Simulation summary

r²SCAN+U predicts that tetragonal NaFeO2 (sodium ferrite) (P41212) has a magnetic moment per atom of 0.0 μB per atom. When NaFeO2 (R-3m) is measured, the saturation moment per atom is 1.25 μB (in a saturating field, pulsed-field magnetization to 25 T).
r2SCAN meta-GGA predicts that monoclinic LaVOSe2 (C2/m) has a magnetic moment per atom of 0.0 μB per atom.